cubic calcium metasilicate perovskite (Pm-3m), uniaxial strain ∥ [001]: -3% by r2SCAN → mean electron effective mass 0.39 m_e
rhombohedral Bi3SbTe6 (R-3m), at a pressure of 2 GPa by rev-vdW-DF2 (remark: doubtful: the gap is so narrow that the bands may be crossed or inverted) → calculated smallest direct gap 0.125 eV
orthorhombic ScBi2Sb (Cmc21) by HSE06 → formation energy -0.35 eV/atom
rhombohedral Ca6W2N6O (R-3), at a pressure of 3 GPa by PBEsol → hole mass (harmonic mean over directions) 0.843 m_e, median energy of the optical transitions 4.772 eV
hexagonal HfCuSi (P63/mmc) by HSE06 → volume 15.4 Å³/atom
orthorhombic NaHCl2 (Pnnm), uniaxial strain ∥ [010]: +3% by TASK → hole mass (harmonic mean over directions) 1.895 m_e
tetragonal Zr3Sb (I-4) by r2SCAN → volume 23.2 Å³/atom
rock-salt cadmium sulfide, (111) plane strained biaxially by +2.4% by PET-MAD-S 1.6 (machine-learned potential) → volume 20.8 Å³/atom; vs experimental value: unstrained CdS (F-43m): volume 24.81 Å³/atom (diffraction)
rhombohedral Na2Cd2PSb (R3m) by r2SCAN → elastic constant C44 24.89 GPa, Poisson's ratio (Hill average) 0.283, longitudinal speed of sound in a polycrystal 3.881 km/s, transverse speed of sound in a polycrystal 2.135 km/s, elastic Debye temperature 243.3 K
YCu3Al2 (Cmmm) by r2SCAN → lattice constant a 5.232 Å, lattice constant b 8.747 Å, lattice constant c 4.107 Å, density 5.893 g/cm³, mean distance to the nearest neighbour 2.591 Å
tetragonal Ti2Nb3Ru5 (P4/mmm), under +4.5% shear between [001] and [110] by PBEsol → density of states within about 0.2 eV of the Fermi level 0.909 states/eV per atom, energy relative to the unstrained cell 7.818 meV/atom, shear stress 3.848 GPa
tetragonal NbRhAl5 (P4/mmm) by PET-OMAD-S (machine-learned potential) → formation energy -0.50 eV/atom
PtAu4Cu3 (Pmmm) by LDA → density of states within about 0.2 eV of the Fermi level 0.331 states/eV per atom
Cs4Cu2PSb (Amm2) by DSH → calculated band gap 2.15 eV
cubic MnCo2Pb (Fm-3m) by LDA → density of states within about 0.2 eV of the Fermi level 0.373 states/eV per atom, mean Fermi velocity 5.108 10⁵ m/s, spin polarisation near the Fermi level 65.05 %, largest spin moment on one atom 3.063 μB
monoclinic YWN3 (C2/c), at a pressure of 2.5 GPa by PBEsol → volume 14.1 Å³/atom